Within PBE, As substituting for Se in a sheet of GeSe (under -1% of biaxial strain in its plane, 1 in 16) (remark: doubtful) is found to have an ionization potential of 5.1 eV. Neutral antisite S on the Se sublattice in S1 Se1 Sn1 (No. 186) (+1.6% biaxial epitaxial strain on (0001) (ordered-phase indexing), 24-atom simulation cell, elemental phases as reference) was studied in MACE-MPA-0+D3(BJ) (machine-learned potential), where its formation energy equals -0.2 eV. an Al2 Ge1 O7 Si1(010) slab (No. 8) (t_film = 7.8 Å) was studied in r2SCAN, where its surface energy equals 1.8 J/m2. Within r2SCAN, Te on the As site in ordered InAs0.5Sb0.5 (No. 115) (1 of 8 replaced) is found to have a substitution energy of 0.3 eV. Within vdW-DF-C09, neutral antisite Ge on the Si sublattice (site 4 of 8) in Ge3 Si4 (No. 1) (supercell size: 28 atoms, chemical potential limit: Si-rich) (remark: doubtful: it includes the strain energy of another functional's geometry) is found to have a formation energy of 0.0 eV. Within SevenNet-0 (machine-learned potential), Hf on the Sc site in rock-salt ScN (No. 225) (1 of 16 replaced) is found to have a substitution energy of -0.5 eV. Within PBEsol, ordered Cd0.5Zn0.5AlGaO4 (No. 44) is found to have a volume of 10 Å³/atom. ordered MgCd0.5Zn0.5SO (No. 6) was studied in PBEsol, where its density equals 3.958 g/cm³, its mean distance to the nearest neighbour equals 2.095 Å, its lattice constant a equals 5.907 Å, its lattice constant b equals 3.685 Å, its lattice constant c equals 6.220 Å and its β of the conventional cell equals 91.96 °. Within HSE06@PBE, the (11-20) surface of CuPt-ordered Ga2PAs (R3m) (6.0 Å film) is found to have a calculated smallest direct gap of 1.270 eV. As measured, GaP0.5As0.5 (alloy, F-43m) has a smallest direct gap of 2.04 eV (polycrystal, 1e+17 carriers per cm³, 300 K, electroreflectance). HfZr3Si4C8 (Cm) was studied in PBEsol, where its mean distance from Hf to its 4 nearest neighbours equals 2.210 Å and its mean distance from Zr to its 4 nearest neighbours equals 2.180 Å. a Bi2 O2 S1(100) slab (No. 139) (t_film = 7.6 Å) was studied in PBEsol, where its surface energy equals 0.6 J/m2. Sn (No. 194) was studied in PBE, where its volume equals 37 Å³/atom. Experimentally, Sn (I41/amd) has a volume of 27.05 Å³/atom (diffraction). Within PBEsol, Pt on the Ni site in Co1 Cu4 Ni1 (No. 166) (1 of 4 replaced) is found to have a density of states within about 0.4 eV of the Fermi level of 1.050 states/eV per atom, a spin polarisation near the Fermi level of -47.70 %, a net spin moment of the cell of 6.404 μB and a largest spin moment on one atom of 1.479 μB. N2 Sc1 Ti1 (No. 123) was studied in r2SCAN, where its density of states within about 0.4 eV of the Fermi level equals 0.273 states/eV per atom. Within PBEsol, an As1 Cu1 Mn1(100) slab (No. 129) (t_film = 3.5 Å) (remark: not the ground state) is found to have a work function of 4.3 eV. Within PBEsol, a neutral Zn monovacancy in L12 NbZn3 (No. 221) (calculated in a cell of 32 atoms) is found to have a density of states within about 0.4 eV of the Fermi level of 0.442 states/eV per atom.